Simulation summary

compound, space group, system, method, remark, result, experiment
Ca3Co4Ga2, C2/m, "(110) surface, 7.6 Å film", r2SCAN, -, nearest-neighbor distance averaged over all atoms 2.523 Å; slab thickness between the outermost nuclei 6.868 Å; minimum interatomic distance 2.321 Å, -
monoclinic RuCu5 intermetallic, C2/m, -, vdW-DF3-opt1, -, electronic DOS in a window of about ±0.4 eV centered on the Fermi energy 0.531 states/eV per atom, -
triclinic In7P2Sb5, P1, "point defect Te_Sb (site 5 of 5), 1 of 10 replaced", r2SCAN, doubtful, substitution energy E_sub 0.1 eV, -
NaSe, P63/mmc, -, LDA, -, E_f -0.9 eV per atom, formation enthalpy -193.9 kJ/mol (reaction calorimetry in liquid ammonia)